When Mo7W in P2/m ((100) in-plane biaxial strain of +0.8%) is calculated with PBE, the d_max from Mo to its first coordination shell is 2.763 angstrom and the perpendicular strain ε_⊥ along the (100) normal is -0.733 %.

When unstrained GaInO3 (β-Ga2O3 type, C2/m) is measured, the band gap is 3.3 eV (approximate). When hexagonal GaInO3 (+1.5% uniaxial deformation along [0001], cell otherwise fixed) is calculated with PBEsol, the computed band gap E_g is 1.39 eV.

We ran PBE+D3(BJ) on VWS4 in P-6m2 (ε_[1-100] = +1%, uniaxial) and found that its DOS within ~0.2 eV of E_F is 0.303 states/eV per atom, its spin polarisation near the Fermi level is -39.80 %, its largest atomic spin magnetic moment is 0.704 Bohr magnetons, its strain energy per atom is 1.004 meV per atom and its stress along the uniaxial loading direction (positive for tension) is 2.027 GPa.

In the lab, VMn (Pm-3m) shows a volume of 12.19 Å³/atom (diffraction). We ran LDA on VMn in Pm-3m and found that its cell volume per atom is 11.1 Å^3/atom.

We ran PBEsol on C15 CaIr2 in Fd-3m (remark: doubtful: it includes the strain energy of another functional's geometry) and found that its heat of formation is -0.40 eV atom⁻¹.

We ran LDA on PbCd3 in R-3m and found that its DOS within ~0.2 eV of E_F is 0.382 states/eV per atom and its mean Fermi speed is 9.835 10⁵ m/s.

When AlLaCaO4 in I4mm is calculated with MACE-MPA-0 (machine-learned potential), the elastic stiffness constant C44 is 100.4 GPa, the Hill-averaged Poisson ratio is 0.266, the polycrystalline P-wave velocity is 7.281 km s⁻¹, the transverse wave speed c_T in a polycrystalline solid is 4.108 km s⁻¹ and the Debye temperature from elastic wave velocities is 589.5 K.

When ZnSe (F-43m) is measured, the longitudinal speed of sound is 4.27 km/s (298 K), the transverse speed of sound is 2.46 km/s and the Debye temperature is 278.5 K (from elastic constants, ultrasonic elastic constants at low temperature). When ZnSe (zinc blende, F-43m) is measured, the Poisson's ratio is 0.28. When hexagonal zinc(II) selenide (wurtzite starting geometry) is calculated with SevenNet-0+D3(BJ) (machine-learned potential), the elastic stiffness constant C44 is 19.50 GPa, the Hill-averaged Poisson ratio is 0.343, the polycrystalline P-wave velocity is 4.224 km s⁻¹, the transverse wave speed c_T in a polycrystalline solid is 2.065 km s⁻¹ and the Debye temperature from elastic wave velocities is 243.6 K.

When InGa2Sb3 in I-4m2 is calculated with r²SCAN+D3(BJ) (remark: doubtful: the gap is so narrow that the bands may be inverted), the reciprocal of the direction-averaged inverse hole effective mass is 0.042 m0.

When a free-standing 2D crystal of WSeO6 is calculated with PBE (remark: doubtful), the work function φ is 8.58 eV.

When Ge11Sn3 in Cm is calculated with PET-OMAD-S (machine-learned potential) (remark: without LO-TO splitting), the highest-frequency Γ mode without LO–TO splitting is 266 cm-1.

When TaMoCuAl5 in P4/mmm (-2% biaxial strain in the (001) plane) is calculated with PBEsol, the DOS within ~0.2 eV of E_F is 0.336 states/eV per atom, the strain energy per atom is 13.52 meV per atom and the half-trace of the in-plane stress tensor (compression negative) is -7.629 GPa.

We ran PBEsol on CuYK2I6 in Fm-3m and found that its heat of formation is -1.27 eV atom⁻¹.

When MnCdSe2 in Cm ((010) in-plane biaxial strain of -0.8%) is calculated with LDA, the largest atomic spin magnetic moment is 4.527 Bohr magnetons.

Measurements on AlN (F-43m) find a smallest direct gap of 5.93 eV (film, spectroscopic ellipsometry). When aluminum nitride in F-43m (pressure: 3 GPa) is calculated with mBJ, the computed lowest direct bandgap is 5.260 eV.

We ran PBE+D3(BJ) on Na2KAsO4 in I-42m and found that its computed lowest direct bandgap is 4.003 eV.

When Al2PAs in R3m ((11-20) in-plane biaxial strain of -3.6%) is calculated with GFN1-xTB (tight binding), the cell volume per atom is 20.5 Å^3/atom.

In the lab, Na (Im-3m) shows a C44 of 4.2 GPa (300 K) and a Poisson's ratio of 0.342 (bcc). We ran PBE on Na in Im-3m and found that its elastic stiffness constant C44 is 6.22 GPa and its Hill-averaged Poisson ratio is 0.342.

When Cd2AsI in R3m is calculated with PBE, the cell volume per atom is 36.0 Å^3/atom.

We ran r²SCAN on AlGa3Sb4 in P3m1 (+2.25% shear deformation between [1-100] and [11-20]) and found that its strain energy per atom is 1.592 meV per atom and its shear stress is 0.782 GPa.

When Bi6Te5Se in P3m1 ((0001) in-plane biaxial strain of -2%) is calculated with PBE+D3(BJ), the perpendicular strain ε_⊥ along the (0001) normal is 2.315 %.

When Sn3ZnO4 in P4mm is calculated with MACE-MPA-0+D3(BJ) (machine-learned potential), the cell volume per atom is 17.2 Å^3/atom.

When vanadium dioxide in I4/mmm is calculated with MS2, the DOS within ~0.4 eV of E_F is 0.223 states/eV per atom, the spin polarisation near the Fermi level is 98.49 % and the largest atomic spin magnetic moment is 1.125 Bohr magnetons.

When SnWO5 in I4mm is calculated with PBEsol, the unit cell dimension a is 5.300 angstrom, the c-axis lattice parameter is 9.314 angstrom, the density ρ is 4.856 g cm⁻³ and the average distance from each atom to its closest neighbor is 1.860 angstrom.